Calculated properties

Q: What does PBE+D3(BJ) give for trigonal HfSe$_2$ (P$\bar{3}$m1) (in the unit cell of HfS$_2$)?
A: The lowest ω$_{opt}$(Γ) (< 0 if imaginary) is 116.0 cm⁻¹.

Task: estimate the HSE06@PBE result for Y3GaAl2N6 (P3m1).
Answer: calculated E$_g$ (direct) 2.765 eV

Q: What does DFT-LDA give for NbCoAl2 (P4/mmm) (no spin)?
A: The mean density of states in a window of roughly ±0.4 eV centred on E$_F$ is 0.801 states/eV per atom.

Q: What does LDA+U give for rhombohedral FeBiO$_3$ (R3c) (+1% uniaxial deformation along [0001]) (remark: not the ground state)?
A: The magnetization M is 1.00 μ_B/atom.
When FeBiO3 (perovskite) is measured, the saturation moment per atom is 0.01 μB (in a saturating field, 5 K, weak ferromagnetism of canted antiferromagnet, epitaxial film, SQUID magnetometry).

Task: estimate the DFT (PBE) result for ψ-In$_2$Au$_3$ (-1% uniaxial deformation along [11$\bar{2}$0]).
Answer: lattice parameter a 4.721 angstrom, cell parameter along the c axis 5.764 angstrom, mass density 12.38 g/cm3, mean nearest-neighbour (NN) spacing 2.832 angstrom, shortest bond length from In to its first coordination sphere 2.811 angstrom and longest In–X distance (X = first-shell neighbor) 3.426 angstrom
In experiments on unstrained In2Au3 (P-3m1), a = 4.537, c = 5.659 Å (X-ray diffraction).

Q: What does MACE-MPA-0 (machine-learned potential) give for monoclinic Al$_3$Cu (C2/m) (remark: without LO-TO splitting)?
A: The highest optical phonon frequency at Γ is 308 cm⁻¹.

Task: estimate the GFN1-xTB (tight binding) result for a 2D sheet of ordered WS$_{1.5}$Se$_{0.5}$ (ε = +4% along the shortest lattice translation, zero transverse strain).
Answer: E$_{strain}$ 15.45 meV atom⁻¹ and uniaxial membrane stress (negative in compression) 3.904 N/m

Task: estimate the DFT (PBEsol) result for orthorhombic ordered Ga$_{0.2}$Al$_{0.8}$Sb (Imm2).
Answer: average volume per atom 29.2 Å^3/atom

Task: estimate the DFT (PBEsol) result for ZrSi3C4 (R3m).
Answer: lowest ω$_{opt}$(Γ) (< 0 if imaginary) 47.82 cm⁻¹

Q: What does DFT (PBEsol) give for VF2 (P42/mnm)?
A: The largest local magnetic moment (spin contribution) is 2.687 Bohr magnetons.

Task: estimate the DFT (PBE) result for orthorhombic ordered AgCaSb$_{0.5}$As$_{0.5}$ (Pmm2).
Answer: formation energy per atom -0.63 eV atom⁻¹

Q: What does SCAN give for rhombohedral Ni$_3$TeO$_6$ (R3) (-3% biaxial strain parallel to (0001))?
A: The calculated E$_g$ is 1.62 eV.
In experiments on unstrained Ni3TeO6 (R3), the band gap is 2.6 eV (single crystal, optical transmittance).

Q: What does PBE+U give for Ba2NiSe3O9 (P-1)?
A: The largest local magnetic moment (spin contribution) is 1.800 Bohr magnetons.

Q: What does PET-OMAD-S (machine-learned potential) give for AgP2 (P21/c)?
A: The formation energy per atom is -0.03 eV atom⁻¹.
In experiments on it, the formation enthalpy is -10.7 kcal/mol (298 K).

Q: What does r2SCAN meta-GGA give for wurtzite CdS (P63mc)?
A: The calculated E$_g$ is 1.62 eV.
Experiment gives it a band gap of 2.45 eV (wurtzite).

Task: estimate the GFN1-xTB (tight binding) result for monoclinic ordered InP$_{0.5}$As$_{0.5}$ (Pm).
Answer: Debye temperature derived from elastic moduli 213.4 K